gallium antimonate (P2/c) was studied in PBEsol, where its onset energy of strong light absorption (abs. coeff. 10/μm) equals 3.584 eV, its reflectance (589 nm) equals 15.81 %, its real part of the complex refractive index at 589 nm equals 2.312, its optical extinction coefficient at a wavelength of 589 nm equals 0.128, its real part of the complex refractive index at 193 nm equals 2.300 and its optical extinction coefficient at a wavelength of 193 nm equals 0.537. Ni4PdCo (C2/m) (uniaxial strain ε = +1.5% along [100]) was studied in PBEsol, where its maximum first-shell bond length around palladium equals 2.568 Å and its average lateral strain equals -0.523 %. SnCdS (P3m1) (under biaxial strain of +2.4% in the (0001) plane) was studied in mTASK, where its calculated band-gap energy equals 0.0 eV. montroydite (mercury monoxide) (Pnma) (uniaxial strain ∥ [100]: +1.5%, transverse dimensions constant) was studied in rev-vdW-DF2, where its conduction-band effective mass equals 1.30 mₑ. HfCoSi (R-3m) was studied in r²SCAN, where its E_f equals -0.3 eV atom⁻¹. AuRhBa4 (C2/m) was studied in LDA, where its cell volume per atom equals 39 Å³ per atom. In2AuIrCd4 (P-6m2) was studied in PET-MAD-S 1.6 (machine-learned potential), where its Voigt–Reuss–Hill shear modulus equals 25.04 GPa, its E_Hill equals 68.76 GPa, its elastic stiffness c11 equals 139.0 GPa, its elastic stiffness c12 equals 95.40 GPa, its elastic stiffness c13 equals 51.85 GPa and its elastic stiffness c33 equals 140.4 GPa. Within PBEsol, BaGaSiF (P4/nmm) is found to have a cell volume per atom of 21 Å³ per atom. Within r²SCAN, Ni3Fe4Cr (C2) (remark: doubtful) is found to have a cell volume per atom of 12 Å³ per atom. Within MS2, Au2Ti2C (R-3m) is found to have an electronic density of states near the Fermi level (within about 0.2 eV) of 0.449 states/eV per atom. Within PET-OMAD-S (machine-learned potential), Al4InAsSb4 (Imm2) is found to have a compression modulus of 51 GPa. Within v2-sregTM, Cr2VHfN2 (Amm2) is found to have an electronic density of states near the Fermi level (within about 0.2 eV) of 0.756 states/eV per atom, a spin polarization P close to the Fermi level of -3.06 % and a maximum spin magnetic moment on a single atom of 1.138 μB. Within r²SCAN, Cs2CdPH (P21/m) is found to have a m_h* (harmonic average over directions) of 2.651 mₑ and a median ħω of optical transitions of 4.142 eV. Within r2SCAN-L, CaLiSeF (P4/nmm) is found to have a cell volume per atom of 17 Å³ per atom. AlPtLaGe (Cmcm) (uniaxial strain ε = -2% along [010]) was studied in MACE-MPA-0 (machine-learned potential), where its cell volume per atom equals 21 Å³ per atom. Ag2MgGeSe4 (Ama2) was studied in BLYP (remark: doubtful: it includes the strain energy of another functional's geometry), where its E_f equals -0.5 eV atom⁻¹. Within TASK, GaBN2 (P-6m2) is found to have a calculated smallest valence-to-conduction band gap at the same k-point of 2.843 eV. Within TPSSh, MnSc2TeO8 (Cmmm) (moments aligned ferromagnetically) is found to have a maximum spin magnetic moment on a single atom of 2.854 μB and a median ħω of optical transitions of 7.490 eV. Li3NpS4 (C2/c) was studied in r²SCAN (remark: doubtful: it includes the strain energy of another functional's geometry), where its E_f equals -1.6 eV atom⁻¹. Within DD-RSH-CAM, C3H6N8 (P-1) is found to have a calculated smallest valence-to-conduction band gap at the same k-point of 7.128 eV. Within r²SCAN, MgTaPtAu (P4/mmm) is found to have a D_calc of 14.89 g cm⁻³ and an average nearest-neighbor distance of 2.792 Å. cesium sodium scandium chloride double perovskite (Fm-3m) (+2% biaxial (001) strain at constant perpendicular cell length) was studied in rSCAN (remark: doubtful), where its m_h* (harmonic average over directions) equals 1.848 mₑ. Within PBEsol+DMFT, WMoCo8Al2 (P3m1) is found to have a largest local d moment surviving at long times in the paramagnet of 0.381 μB, an instantaneous d-shell moment (maximum over sites) of 1.785 μB and a quasiparticle mass enhancement factor m*/m_b of 1.488. manganese silicon nitride (P63/mmc) (lattice parameters set to MnCN2 values) was studied in HSE06, where its calculated band-gap energy equals 0.0 eV. Experiment gives unstrained MnSiN2 (Pna21) a band gap of 3.5 eV (powder, diffuse reflectance). Hf3Rh2PdAl3 (P-62m) was studied in PBEsol, where its electronic density of states near the Fermi level (within about 0.2 eV) equals 0.467 states/eV per atom. Within mBEEF, Zr4Co2NiZn (R-3m) (remark: doubtful: it includes the strain energy of another functional's geometry) is found to have an E_f of -0.3 eV atom⁻¹. Within PBEsol, Ta4HfC3N (Cm) (uniaxial strain ε = +0.5% along [100]) is found to have a cell volume per atom of 12 Å³ per atom. Within optPBE-vdW, HfSn2TiS8 (C2/m) (+2.4% biaxial strain in the (001) plane) is found to have an elastic strain energy of 6.858 meV atom⁻¹ and an average in-plane stress (tensile positive) of 1.977 GPa. Sn3ZrSe8 (P-3m1) was studied in r2SCAN+D3(BJ), where its E_f equals -0.7 eV atom⁻¹. Within PET-MAD-S 1.6 (machine-learned potential), Zr2S (P63/mmc) (at 10 GPa) is found to have a cell volume per atom of 19 Å³ per atom. C14H18Ag2Cl4As2 (C2/m) was studied in r2SCAN+D3(BJ), where its D_calc equals 2.392 g cm⁻³, its average nearest-neighbor distance equals 1.373 Å, its a equals 20.38 Å, its length of lattice vector b equals 5.536 Å, its unit-cell parameter c equals 8.736 Å and its lattice angle β of the conventional cell equals 102.2 degrees. Within r2SCAN+rVV10, Ni3Ti (Pmmn) (remark: doubtful: it includes the strain energy of another functional's geometry) is found to have an E_f of -0.4 eV atom⁻¹. In the lab, Ni3Ti (hexagonal, P63/mmc) shows a formation enthalpy of -33.5 kcal/mol (298 K).